Computed values

Formula  Symmetry  System  Theory  Remark  Atomic volume [Å³/atom]  measured
HfGeO₄  Cmmm, No. 65  (001) plane strained biaxially by +3%  vdW-DF-cx  -  11.5  unstrained HfGeO4 (I41/a): volume = 10.34 Å³/atom (diffraction)
reidite (ZrSiO₄)  -  5 GPa  r²SCAN  -  9.7  ZrSiO4 (I41/a) at ambient pressure: volume = 10.09 Å³/atom (diffraction)
ordered Hg₀.₂₅Zn₀.₇₅Se₀.₅Te₀.₅  R3m, No. 160  -  r²SCAN  -  27.2  -
SnGeHfO₆  P312, No. 149  -  HSE  -  11.1  -
TiAgIn  F-43m, No. 216  -  PET-MAD-S 1.6 (machine-learned potential)  -  21.0  -
Ni₅Tl  Cmmm, No. 65  -  HSE  doubtful: the cell isn't fully relaxed  13.4  -
Mo₃Si₄Ge₂  C2, No. 5  -  HISS  -  13.5  -
CaPd₂PGe  I4mm, No. 107  -  r2SCAN-L  -  17.9  -
Li₈Po₃Te  Pm-3m, No. 221  -  r2SCAN+rVV10  -  24.1  -
WIr₃  Pm-3m, No. 221  -  r²SCAN  -  14.5  WIr3 (P63/mmc): volume = 14.35 Å³/atom (diffraction)
TaNb₂MoP₄  Pmm2, No. 25  -  GGA-PBEsol  -  15.2  -
TiSnPtS₆  R3, No. 146  2 GPa  rev-vdW-DF2  -  19.8  -
MgZn4S4Te  R3m  -  LDA  -  21.1  -
Lu2PbI2  R-3m  -  optB88-vdW  -  34.6  -
ordered Sc₀.₈Ga₀.₂N  Immm, No. 71  -  GGA-PBEsol  -  10.8  -
NbMoB₂  Pmc2₁, No. 26  -  r²SCAN  -  10.9  -
MgNiTh₂N₄  Pmm2, No. 25  -  HSE  -  14.9  -
ordered ZnS₀.₂₅Se₀.₅Te₀.₂₅  Pmm2, No. 25  -  r²SCAN  -  23.3  -
zinc-blende BAs  -  -  PET-OMat-S+D3(BJ) (machine-learned potential)  -  13.6  volume = 13.63 Å³/atom (diffraction)
Mg₆ZrS₈  Fm-3m, No. 225  -  PET-OMAD-S+D3(BJ) (machine-learned potential)  -  17.8  -
PtNi5  P-6m2  +0.75% biaxial strain in the (0001) plane  PET-OMat-S (machine-learned potential)  -  12.0  -
YZrPb  P4/nmm, No. 129  -  HSE12s  -  26.8  -
TlGaSSe  R3m  -  r2SCAN+D4  -  25.8  -
Ta3W  Pm-3n  -  GGA-PBEsol  -  17.4  -